{"formula": "monoclinic GeSi2C2Sn", "sg": "Cm, monoclinic", "case": "uniaxial strain ∥ [010]: +0.5%", "xc": "r²SCAN", "cell volume per atom [Å³/atom]": 15.2}
{"formula": "orthorhombic MoW", "sg": "Cmme, orthorhombic", "case": "at 6 GPa", "xc": "GGA-PBEsol", "cell volume per atom [Å³/atom]": 15.3}
{"formula": "monoclinic Sn3CrCsO8", "sg": "Cm, monoclinic", "xc": "PBE+U", "cell volume per atom [Å³/atom]": 14.1}
{"formula": "tetragonal CuCoFe2", "sg": "I4/mmm, tetragonal", "xc": "PET-OMat-S (machine-learned potential)", "cell volume per atom [Å³/atom]": 11.5}
{"formula": "KBiAlTaO6", "sg": "P4mm", "xc": "MACE-MPA-0 (machine-learned potential)", "cell volume per atom [Å³/atom]": 12.3}
{"formula": "AuBiTe2", "sg": "P3m1", "xc": "GGA-PBEsol", "cell volume per atom [Å³/atom]": 35.5}
{"formula": "Sc3BSn", "sg": "Pm-3m", "case": "+2% uniaxial strain along [111]", "xc": "DFT-LDA", "cell volume per atom [Å³/atom]": 19.1, "observed": "unstrained Sc3BSn (Pm-3m): volume = 19.10 Å³/atom (diffraction)"}
{"formula": "cubic Ga4Mn", "sg": "Im-3m, cubic", "xc": "r²SCAN", "cell volume per atom [Å³/atom]": 17.3}
{"formula": "cubic AlGa3N4", "sg": "P-43m, cubic", "xc": "PET-OMat-S (machine-learned potential)", "cell volume per atom [Å³/atom]": 11.5}
{"formula": "monoclinic W2GaCuO8", "sg": "P2, monoclinic", "xc": "PBE+U", "cell volume per atom [Å³/atom]": 11.3}
{"formula": "CaCdO2", "sg": "P4/mmm", "xc": "PW91", "cell volume per atom [Å³/atom]": 15.0}
{"formula": "cubic VMnLa2O6", "sg": "Fm-3m, cubic", "xc": "PET-OMat-S (machine-learned potential)", "remark": "not the ground state", "cell volume per atom [Å³/atom]": 12.5}
{"formula": "ZrTiPb2", "sg": "Pmma", "case": "+3% uniaxial strain along [100]", "xc": "DFT-LDA", "cell volume per atom [Å³/atom]": 21.5}
{"formula": "trigonal Cd3MgO4", "sg": "P3m1, trigonal", "case": "uniaxial strain ∥ [0001]: +0.5%", "xc": "GGA-PBE", "cell volume per atom [Å³/atom]": 15.9}
{"formula": "L12 Zn3Ti", "sg": "Pm-3m, cubic", "case": "uniaxial strain ∥ [110]: +1%", "xc": "GGA-PBEsol", "cell volume per atom [Å³/atom]": 14.3, "observed": "unstrained Zn3Ti (Pm-3m): volume = 15.20 Å³/atom (diffraction)"}
{"formula": "AuCo4In3", "sg": "P-6m2", "case": "at 5 GPa", "xc": "GGA-PBEsol", "cell volume per atom [Å³/atom]": 15.5}
{"formula": "hexagonal ZnLiC12", "sg": "P6/mmm, hexagonal", "xc": "GGA-PBE", "cell volume per atom [Å³/atom]": 13.5}
{"formula": "FeGa2Te4", "sg": "P-42m", "xc": "MACE-MPA-0 (machine-learned potential)", "cell volume per atom [Å³/atom]": 31.2}
{"formula": "CsCl-type RhIn", "sg": "Pm-3m", "xc": "revPBE", "cell volume per atom [Å³/atom]": 17.3, "observed": "volume = 16.32 Å³/atom (diffraction)"}
{"formula": "tetragonal HgCdK2Cl6", "sg": "P4/mmm, tetragonal", "case": "at 1.5 GPa", "xc": "GGA-PBE", "cell volume per atom [Å³/atom]": 27.9}
{"formula": "beta-Si3N4", "sg": "P63/m", "case": "+0.8% biaxial strain in the (0001) plane", "xc": "GFN1-xTB (tight binding)", "cell volume per atom [Å³/atom]": 11.5, "observed": "unstrained Si3N4 (P63/m): volume = 10.39 Å³/atom (150 K, diffraction)"}
{"formula": "Ge8S3Se2Te3", "sg": "C2/m", "case": "at 4.5 GPa", "xc": "GGA-PBE", "cell volume per atom [Å³/atom]": 21.6}
{"formula": "orthorhombic TiGe2O6", "sg": "C222, orthorhombic", "case": "at 5 GPa", "xc": "GGA-PBEsol", "cell volume per atom [Å³/atom]": 16.7}
{"formula": "tetragonal Cu2Rb2SeTe", "sg": "P4mm, tetragonal", "xc": "r²SCAN", "cell volume per atom [Å³/atom]": 27.2}
{"formula": "L10 FeNi", "xc": "GGA-PBEsol", "cell volume per atom [Å³/atom]": 10.8, "observed": "volume = 11.49 Å³/atom (diffraction)"}
{"formula": "orthorhombic Ti3SrBa2O9", "sg": "Amm2, orthorhombic", "case": "-1.2% (001) biaxial strain", "xc": "GGA-PBEsol", "cell volume per atom [Å³/atom]": 12.2}
{"formula": "monoclinic Sn2Ge3", "sg": "Cm, monoclinic", "case": "+2.25% (001) biaxial strain", "xc": "r²SCAN", "cell volume per atom [Å³/atom]": 28.3}
{"formula": "tetragonal CuNaCl2", "sg": "P4/mmm, tetragonal", "xc": "PET-OMat-S (machine-learned potential)", "cell volume per atom [Å³/atom]": 19.3}
{"formula": "monoclinic SnGeSb4Se8", "sg": "Cm, monoclinic", "case": "+3% (010) biaxial strain", "xc": "r²SCAN", "cell volume per atom [Å³/atom]": 31.1}
{"formula": "orthorhombic Hg3Cd3Mg2Se8", "sg": "P222, orthorhombic", "xc": "r²SCAN", "cell volume per atom [Å³/atom]": 28.5}
{"formula": "orthorhombic MnPO4", "sg": "Cmcm, orthorhombic", "case": "+2% (001) biaxial strain", "xc": "GGA-PBE", "cell volume per atom [Å³/atom]": 11.5}
{"formula": "Ag3In4", "sg": "I4/mmm", "xc": "PET-OMat-S (machine-learned potential)", "cell volume per atom [Å³/atom]": 22.0}